- triclinic AgAuBr2Cl2 in P-1: r²SCAN+D3(BJ) (remark: without LO-TO splitting) highest Γ-point phonon frequency 337 cm-1
- KBe2BO3F2 in R32, -1.5% biaxial strain in the (10-10) plane: DFT (r2SCAN) (remark: without LO-TO splitting) highest Γ-point phonon frequency 1331 cm-1
- Pb2SeTe in Pmmn: hybrid DFT (HSE06) theoretical bandgap 0.88 eV [lab value: PbSe0.5Te0.5 (alloy, Fm-3m): band gap = 0.3 eV (300 K, optical gap)]
- monoclinic Zn2GaAl in C2/m: DFT (r2SCAN) (remark: doubtful) lattice constant c 4.801 Å